Calculated properties

We ran PET-OMAD-S (machine-learned potential) on KNaMg2As2 in P4mm, tetragonal (remark: without LO-TO splitting) and found that its highest phonon wavenumber at q = 0 (without LO–TO splitting) is 300 cm^-1.
When base-centered orthorhombic (BCO) NiTi ((001) in-plane biaxial strain of -0.5%) is calculated with HSEsol (remark: without LO-TO splitting), the highest phonon wavenumber at q = 0 (without LO–TO splitting) is 271 cm^-1.
We ran DFT-r2SCAN on Li2GeSSe2 in Cmc21 (remark: without LO-TO splitting) and found that its highest phonon wavenumber at q = 0 (without LO–TO splitting) is 353 cm^-1.
When ordered WGe0.5Si1.5 in P4mm, tetragonal is calculated with DFT-PBEsol (remark: without LO-TO splitting), the highest phonon wavenumber at q = 0 (without LO–TO splitting) is 438 cm^-1.
When RhPt2Zn in P4/mmm, tetragonal is calculated with HSE12s (remark: without LO-TO splitting), the highest phonon wavenumber at q = 0 (without LO–TO splitting) is 224 cm^-1.
We ran DFT (LDA) on KTaO3 in Pm-3m (started as P4mm) (remark: without LO-TO splitting) and found that its highest phonon wavenumber at q = 0 (without LO–TO splitting) is 564 cm^-1. Experimentally, KTaO3 (Pm-3m) has a highest zone-centre phonon of 543 cm⁻¹ (powder, 300 K, infrared reflectivity).
When La2CrMoO8 in C2, monoclinic (+2% uniaxial deformation along [001]) is calculated with DFT-PBEsol (remark: without LO-TO splitting), the highest phonon wavenumber at q = 0 (without LO–TO splitting) is 830 cm^-1.
When BaTiTa2O8 in P-3m1, trigonal is calculated with PET-OMAD-S (machine-learned potential) (remark: without LO-TO splitting), the highest phonon wavenumber at q = 0 (without LO–TO splitting) is 962 cm^-1.
We ran PET-OMat-S (machine-learned potential) on ZrTiNbN3 in P312, trigonal (remark: without LO-TO splitting) and found that its highest phonon wavenumber at q = 0 (without LO–TO splitting) is 519 cm^-1.
We ran PET-OMat-S (machine-learned potential) on CoPdGe2Si2 in R-3m, rhombohedral (remark: without LO-TO splitting) and found that its highest phonon wavenumber at q = 0 (without LO–TO splitting) is 317 cm^-1.
When CaNiLiGa in R3m (on the lattice of SrNiLiGa) is calculated with DFT-HSE06 (remark: without LO-TO splitting), the highest phonon wavenumber at q = 0 (without LO–TO splitting) is 369 cm^-1.
When WPt2 in I4/mmm is calculated with GAM (remark: without LO-TO splitting), the highest phonon wavenumber at q = 0 (without LO–TO splitting) is 179 cm^-1.
We ran PET-OMat-S (machine-learned potential) on ordered ZnSe0.5Te0.5 in Pmc21, orthorhombic (remark: without LO-TO splitting) and found that its highest phonon wavenumber at q = 0 (without LO–TO splitting) is 197 cm^-1.
When In3Al2AsSb4 in R3m, rhombohedral is calculated with SevenNet-l3i5 (machine-learned potential) (remark: without LO-TO splitting), the highest phonon wavenumber at q = 0 (without LO–TO splitting) is 318 cm^-1.
We ran DFT-PBEsol on TlTaF6 in R-3m, rhombohedral (remark: without LO-TO splitting) and found that its highest phonon wavenumber at q = 0 (without LO–TO splitting) is 674 cm^-1.
We ran DFT-PBEsol on Cu2ZrTe3 in C2/m, monoclinic (remark: without LO-TO splitting) and found that its highest phonon wavenumber at q = 0 (without LO–TO splitting) is 239 cm^-1.
We ran HISS on YScCS in P-6m2, hexagonal (remark: without LO-TO splitting) and found that its highest phonon wavenumber at q = 0 (without LO–TO splitting) is 622 cm^-1.
When PtNi5 in P-6m2, hexagonal ((0001) in-plane biaxial strain of -1.5%) is calculated with DFT-r2SCAN (remark: doubtful: the run may have ended in a false, metastable or unconverged electronic or spin state; without LO-TO splitting), the highest phonon wavenumber at q = 0 (without LO–TO splitting) is 267 cm^-1.
When RbBaBO3 in C2/m is calculated with DFT-PBEsol (remark: without LO-TO splitting), the highest phonon wavenumber at q = 0 (without LO–TO splitting) is 1242 cm^-1.
When LaSc3S4 in Pm-3m, cubic ((001) biaxial strain, ε_∥ = +1.5%, ε_⊥ = 0) is calculated with DFT-HSE06 (remark: without LO-TO splitting), the highest phonon wavenumber at q = 0 (without LO–TO splitting) is 385 cm^-1.
When HgZnSTe in R3m is calculated with MACE-MPA-0 (machine-learned potential) (remark: without LO-TO splitting), the highest phonon wavenumber at q = 0 (without LO–TO splitting) is 268 cm^-1.
We ran DFT-PBEsol on YTaO4 in I-4m2, tetragonal (remark: without LO-TO splitting) and found that its highest phonon wavenumber at q = 0 (without LO–TO splitting) is 707 cm^-1. As measured, YTaO4 (C2/c) has a highest zone-centre phonon of 825 cm⁻¹ (powder, Raman at room temperature).
We ran DFT-PBEsol on Nb4CN2 in I-4m2 (remark: without LO-TO splitting) and found that its highest phonon wavenumber at q = 0 (without LO–TO splitting) is 630 cm^-1.
We ran PET-OMat-S (machine-learned potential) on AcSCl in F-43m, cubic ((111) in-plane biaxial strain of +0.5%) (remark: without LO-TO splitting) and found that its highest phonon wavenumber at q = 0 (without LO–TO splitting) is 210 cm^-1.
When Al2SnS in I-42d, tetragonal is calculated with PET-MAD-S 1.6 (machine-learned potential) (remark: without LO-TO splitting), the highest phonon wavenumber at q = 0 (without LO–TO splitting) is 368 cm^-1.
We ran DFT-r2SCAN on CaZn4S5 in I-4m2, tetragonal (remark: without LO-TO splitting) and found that its highest phonon wavenumber at q = 0 (without LO–TO splitting) is 372 cm^-1.
We ran DFT-r2SCAN on rock-salt InN in Fm-3m (-0.5% uniaxial strain along [111]) (remark: without LO-TO splitting) and found that its highest phonon wavenumber at q = 0 (without LO–TO splitting) is 286 cm^-1. Experimentally, InN (F-43m) has a highest zone-centre phonon of 457 cm⁻¹ (film, Raman scattering).
We ran MACE-MPA-0 (machine-learned potential) on ScCdNi4 in F-43m, cubic (+1% uniaxial deformation along [001]) (remark: without LO-TO splitting) and found that its highest phonon wavenumber at q = 0 (without LO–TO splitting) is 276 cm^-1.
We ran DFT-r2SCAN on PdAu2Zn2 in R-3m, rhombohedral ((0001) in-plane biaxial strain of -0.5%) (remark: without LO-TO splitting) and found that its highest phonon wavenumber at q = 0 (without LO–TO splitting) is 184 cm^-1.
When CsVBr6 in C2/m, monoclinic is calculated with rev-vdW-DF2 (remark: without LO-TO splitting), the highest phonon wavenumber at q = 0 (without LO–TO splitting) is 219 cm^-1.
When TiTaW2 in Pmmm, orthorhombic is calculated with DFT-HSE06 (remark: without LO-TO splitting), the highest phonon wavenumber at q = 0 (without LO–TO splitting) is 284 cm^-1.
When Ta2Ni in Fmmm, orthorhombic is calculated with HSEsol (remark: without LO-TO splitting), the highest phonon wavenumber at q = 0 (without LO–TO splitting) is 227 cm^-1.